{"formula": "diopside (calcium magnesium disilicate)", "sg": "C2/c", "case": "under biaxial strain of -1% in the (001) plane", "lab value": "unstrained CaMgSi2O6 (C2/c): volume 10.96 Å³/atom (297 K, diffraction)", "xc": "LDA", "volume [Å³ per atom]": 10.5}
{"formula": "ordered WNbSe3.5Te0.5", "sg": "Pm", "xc": "PBE+D3(BJ)", "volume [Å³ per atom]": 20.9}